Simulation summary

formula  symmetry  case  theory  remark  result  lab value
Fe<sub>2</sub>PtAlC  P4/mmm  on the lattice of Fe2NiAlC  DFT-HSE06  -  net magnetization 1.0 μB per atom  -
Hf2TiSiO8  Cmm2  -1% biaxial strain in the (001) plane  GLLB-SC  doubtful  m<sub>e</sub>* 2.20 m_e  -
MnRh2Si  Fm-3m  -  OFR2  -  volume per atom 13 Å³/atom  -
Co<sub>5</sub>Cu  P-6m2  -  EAM (force field)  without LO-TO splitting  top zone-centre optical mode 315 cm^-1  -
TiAlCu3  R-3m  R-3m order with 37% unlike pairs  BEEF-vdW  doubtful: it includes the strain energy of another functional's geometry  energy per atom referenced to the R3m-ordered phase with 57% unlike pairs 29.00 meV/atom  -
SnBr<sub>2</sub>I<sub>2</sub>  C2/c  at 1 GPa  HSE06+D3(BJ)  -  computed E<sub>g</sub>^dir 2.941 eV  -
Ta<sub>3</sub>Ti<sub>5</sub>  R32  -  DFT-PBEsol  -  volume per atom 17 Å³/atom  -
ErZrBi  P4/nmm  at 3 GPa  DFT-PBEsol  -  lattice parameter a 4.341 Å; length of lattice vector c 8.057 Å; mass per unit volume 10.22 g/cm3; average nearest-neighbor distance ⟨d<sub>NN</sub>⟩ 3.088 Å; minimum distance from Er to its nearest neighbors 3.114 Å; longest center-to-vertex distance in the Er coordination polyhedron 3.470 Å  -
Mg3PtAg2  P4/mmm  -  DFT-PBEsol  -  volume per atom 17 Å³/atom  -
Pb<sub>2</sub>V<sub>3</sub>O<sub>8</sub>  C2/m  -  DFT-HSE06  -  maximum spin magnetic moment on a single atom 1.029 μ_B  -
MgScAl<sub>6</sub>  P4/mmm  +1% biaxial strain in the (001) plane  DFT-PBEsol  -  volume per atom 17 Å³/atom  -
MgTeMoO<sub>6</sub>  P2<sub>1</sub>2<sub>1</sub>2  +3% biaxial strain in the (001) plane  r2SCAN+rVV10  -  lattice parameter a 5.168 Å; lattice parameter b 5.405 Å; length of lattice vector c 8.660 Å; mass per unit volume 4.720 g/cm3; average nearest-neighbor distance ⟨d<sub>NN</sub>⟩ 1.852 Å; minimum distance from Mo to its nearest neighbors 1.712 Å  MgTeMoO6 (P21212): a = 5.038, b = 5.269, c = 8.899 Å (on the paper's own axes)
AsInPbCl<sub>6</sub>  P312  -  r2SCAN0  -  computed energy band gap 3.7 eV  -
Sb2STe2  R-3m  -  GAM  doubtful: the gap is so narrow that the bands may be inverted  hole effective mass m<sub>h</sub>* harmonically averaged over directions 0.118 m_e  -
Fe<sub>3</sub>Se<sub>4</sub>  C2/m  -1% uniaxial strain along [100]  DFT-PBEsol  -  longest center-to-vertex distance in the Fe coordination polyhedron 3.002 Å; average Poisson strain 0.146 %  -
Mg<sub>3</sub>LuTi<sub>2</sub>N<sub>3</sub>O<sub>3</sub>  C2/m  -  DFT-HSE06  -  computed energy band gap 0.0 eV  -
Cu<sub>4</sub>MnTe<sub>4</sub>  I-42m  -  PBEsol+DMFT  -  highest long-lived on-site d-electron moment in the paramagnetic (PM) phase 3.811 μ_B; max. d-shell μ<sub>inst</sub> 3.921 μ_B  -
Ba2HfGeO6  P4/mmm  -  HSE12s  -  computed energy band gap 5.1 eV  -
ZrNi2Cu3  P6/mmm  -  PET-OMat-S (machine-learned potential)  -  volume per atom 13 Å³/atom  -
Cd2HgZnSeTe3  Pmm2  -  PET-OMat-S (machine-learned potential)  without LO-TO splitting  top zone-centre optical mode 174 cm^-1  -
HfZr<sub>3</sub>O<sub>8</sub>  I-42m  -  DFT-PBEsol  -  computed energy band gap 4.1 eV  -
Nb4GaO8  F-43m  -  TM  -  electronic density of states near the Fermi level (within about 0.4 eV) 0.422 states/eV per atom  -
C12H6S6  C2/c  -  r2SCAN+D3(BJ)-ATM+SOC  doubtful  hole effective mass m<sub>h</sub>* harmonically averaged over directions 3.276 m_e  -
AuNiO<sub>2</sub>  C2/c  -  CHGNet 0.3.0 (machine-learned potential)  without LO-TO splitting  top zone-centre optical mode 437 cm^-1  -